At the PET-MAD-S 1.6+D3(BJ) (machine-learned potential) level, BiSbSe2Te (P2/m, #10) shows a formation enthalpy of -0.29 eV per atom.
According to SevenNet-l3i5 (machine-learned potential), Ba2NbSnSe6 (P4/mmm, #123) has a cell volume per atom of 29.9 Å³/atom.
At the PET-OMAD-S (machine-learned potential) level, ordered Li4Si0.5Ge0.5O4 (Amm2, #38) (-1.6% [010] uniaxial strain) shows a cell volume per atom of 9.2 Å³/atom.
At the LDA level, ZrPtS2Se2 (C2/m, #12) ((100) in-plane biaxial strain of +0.5%) shows a cell volume per atom of 20.2 Å³/atom.
According to HSE06@PBE, PbNaAgSnSe4 (C2, #5) (2 GPa) has a calculated lowest direct bandgap of 1.895 eV.
According to PBEsol, In3Cu5O4 (Pm, #6) (2 GPa) has a cell volume per atom of 14.5 Å³/atom.
According to PBE+D3(BJ), MgPbZn2Te4 (P-4m2) has a CBM effective mass of 0.24 m₀.
At the PBEsol level, AuZnGa (F-43m, #216) shows a lattice parameter a of 6.019 Å, a ρ of 10.12 g cm⁻³ and a mean nearest-neighbor separation of 2.606 Å.
According to PBE, Al2B3N4P (Imm2, #44) (+1.12% shear deformation between [001] and [100]) (remark: doubtful) has an average electronic part of the relative permittivity of 6.229 and a mean long-wavelength refractive index of 2.496.
According to WC, ordered Ta0.5Nb0.5P (Imm2, #44) (+4.5% [010] uniaxial strain) has a cell volume per atom of 15.9 Å³/atom.
At the PBE level, pyrochlore Sb2Pb2O7 shows a lattice parameter a of 10.86 Å, a ρ of 7.990 g cm⁻³, a mean nearest-neighbor separation of 2.134 Å, a shortest Pb nearest-neighbour distance of 2.351 Å and a maximum first-shell bond length around lead of 2.351 Å. Experiment gives it a = 10.4 Å (diffraction).
According to LDA, Pb3SnSeTe3 (P4/mmm, #123) has a formation enthalpy of -0.36 eV per atom.
At the SevenNet-0 (machine-learned potential) level, KZnBi (P4/nmm, #129) shows a lowest optical-branch frequency at the BZ center (negative for an imaginary mode) of 24.53 1/cm.
According to PBEsol, LaCuOS (P4/nmm) (+2% biaxial strain in the (001) plane) has a static relative permittivity of 23.6.
According to PET-OMat-S (machine-learned potential), Co2PtNi2 (R-3m, #166) has a VRH shear modulus G of 101.1 GPa, a modulus of elasticity (Hill average) of 258.3 GPa, an elastic tensor component C11 of 367.8 GPa, an elastic tensor component C12 of 134.2 GPa, an elastic tensor component C13 of 96.78 GPa and an elastic tensor component C33 of 356.5 GPa.
At the PBE level, Mg2TlGa (F-43m, #216) (remark: doubtful) shows an average Fermi velocity of 9.789 10⁵ m/s.
According to PBE, Al2CS (R-3m, #166) (+0.5% [1-100] uniaxial strain) has a calculated band-gap energy of 0.00 eV.
According to PBEsol, HfSn3O8 (Pmmm, #47) has a lattice parameter a of 3.546 Å, a cell parameter along the b axis of 5.070 Å, a unit-cell parameter c of 7.251 Å, a ρ of 8.441 g cm⁻³ and a mean nearest-neighbor separation of 2.182 Å.
At the MACE-MPA-0 (machine-learned potential) level, ordered K0.8Na0.2Cl (I4/m, #87) shows a cell volume per atom of 31.0 Å³/atom.
According to PW91, Li2NbBiO6 (R3) (remark: doubtful: it includes the strain energy of another functional's geometry) has a formation enthalpy of -1.82 eV per atom.
According to PBEsol, Zn2PH (P-6m2) (at 6 GPa) has an electronic DOS in a window of about ±0.2 eV centered on the Fermi energy of 0.074 states/eV per atom.
According to LDA, IrCo5 (Cmmm) has an electronic DOS in a window of about ±0.2 eV centered on the Fermi energy of 1.631 states/eV per atom, a spin polarization near E_F of -9.46 % and a highest spin magnetic moment among all atomic sites of 1.316 Bohr magnetons.
At the PBE+D3(BJ) level, HfMoSe3Te (P3m1) shows a formation enthalpy of -0.71 eV per atom.
At the PET-OMat-S (machine-learned potential) level, KCoO4 (I41/a, #88) shows an elastic tensor component C11 of 28.77 GPa, an elastic tensor component C12 of 12.27 GPa, an elastic tensor component C13 of 13.41 GPa, an elastic tensor component C33 of 33.18 GPa and an elastic tensor component C44 of -45.79 GPa.